CoPd [Pmmm], (110) surface, 8.5 Å film by r2SCAN (remark: doubtful: it includes the strain energy of another functional's geometry) => surface energy 1.65 J/m2
trigonal Al₂AsEuGa [No. 156], Fe_{Al} (7-fold site), substitution level 1/12 by r2SCAN (remark: doubtful) => density of states within about 0.4 eV of the Fermi level 0.705 states/eV per atom, spin polarisation near the Fermi level 50.39 %
A-type yttrium oxide(112̄0), 5.5 Å slab by PBE => ionization potential 3.84 eV
monoclinic BiSb₃Se₂Te₄ [No. 8] by PBE0@PBE => calculated widest gap near the Fermi level 0.443 eV, calculated gap between filled and empty levels 0.443 eV
tetragonal CoCu₂Ni₂(110) [No. 139], 3.5 Å slab by PBEsol => mean distance to the nearest neighbour 2.375 Å, distance between the film's outermost nuclei 1.721 Å, shortest distance between two atoms 2.320 Å
monoclinic Ge₄SSe₃ [No. 6], Se_{Ge}× (site 3 of 4), relative to the pure elements, supercell of 32 atoms by r2SCAN+rVV10 (remark: doubtful: it includes the strain energy of another functional's geometry) => formation energy 1.56 eV
Cd2ZnTe3 [P3m1], (11-20) surface, 6.8 Å film by PBE => electron affinity 3.76 eV
orthorhombic Si₅Sn [No. 44], Al_{Si} (next to 4 Si), doped with 20% aluminum by r2SCAN => lattice constant a 3.769 Å, lattice constant b 12.30 Å, lattice constant c 5.981 Å, mean distance from the doped site to its 4 nearest neighbours 2.485 Å, change in volume per atom 4.115 %
CsGaS₂-mC16, V_{S}×, supercell size: 32 atoms by PBE => mean outward shift of the defect site's first shell of neighbours -0.177 Å, largest shift of a host atom 0.310 Å
orthorhombic CGeSi₂(100) [No. 31], 5.1 Å slab by LDA => work function 4.90 eV
B1 zinc oxide(110), 10.7 Å slab by HSE06 => calculated smallest direct gap 1.444 eV [observed: bulk ZnO (P63mc): band gap 3.24 eV (powder, diffuse reflectance)]
rhombohedral HfSi₂Ti [No. 166] by PBEsol => density of states within about 0.4 eV of the Fermi level 0.271 states/eV per atom
Sc4AlInN6 [Cmmm] by LDA (remark: doubtful: the gap is so narrow that the bands may be inverted) => electron effective mass 0.22 m_e
Heusler Ag₂InLi, Sn_{Li}, substitution level 1/8 by PBEsol => lattice constant a 6.532 Å, mean distance from the doped site to its 8 nearest neighbours 2.891 Å, change in volume per atom 2.572 %
tetragonal BrCl₂Li₃ [No. 139] by PET-OMat-S (machine-learned potential) => shear modulus (Hill average) 18.12 GPa, Young's modulus (Hill average) 44.87 GPa, elastic constant C11 55.92 GPa, elastic constant C12 9.83 GPa, elastic constant C13 19.91 GPa, elastic constant C33 46.19 GPa
Co2NiSi6 [P-3m1], Ge substituting for Si (next to 3 Co, 1 Ni and 6 Si), 16.7% Ge by PBE => density of states within about 0.4 eV of the Fermi level 0.265 states/eV per atom